Computed values

NaInS2 (R-3m); r²SCAN; atomic volume: 21.0 Å^3/atom [observed: volume = 20.76 Å³/atom (diffraction)]
Sr2Pd2Sn (C2/c); r²SCAN+rVV10; atomic volume: 25.1 Å^3/atom
TiV3O4 (Pm-3m), spin polarization neglected; r²SCAN; atomic volume: 9.2 Å^3/atom
HoZrSb (I4/mmm); r²SCAN+rVV10; atomic volume: 24.7 Å^3/atom